tetragonal Sc<sub>2</sub>PCl<sub>3</sub> [P4/mmm, #123] | DFT (PBE) | volume 22.9 Å³/atom
SnGeSi2O8 [Cmm2] | SevenNet-l3i5+D3(BJ) (machine-learned potential) | K<sub>0</sub> 232 GPa
dhcp Al [P6<sub>3</sub>/mmc, #194] | PET-OMat-S (machine-learned potential) | volume 16.4 Å³/atom; vs measured: Al (Fm-3m): volume = 16.41 Å³/atom (diffraction)
CsCl-type RbI [Pm-3m, #221] | HSEsol | calculated band gap E<sub>g</sub> 4.20 eV; vs measured: RbI (rocksalt, Fm-3m): band gap = 6.1 eV
tetragonal AgInCu [I4mm, #107] | DFT-LDA | volume 16.1 Å³/atom
TaSnS2 [P63/mmc] | PET-MAD-S 1.6 (machine-learned potential) | ΔH<sub>f</sub> -0.97 eV atom⁻¹
monoclinic Ge<sub>4</sub>SSe<sub>2</sub>Te [Pm, #6], +3.6% axial strain in the [100] direction | DFT-LDA | average electron effective mass 0.26 m₀
monoclinic ZrVCo<sub>4</sub>Si<sub>4</sub> [C2/m, #12], with the lattice vectors of Co<sub>4</sub>HfZrSi<sub>4</sub> | DFT (PBE) | net spin moment 0.15 μB/atom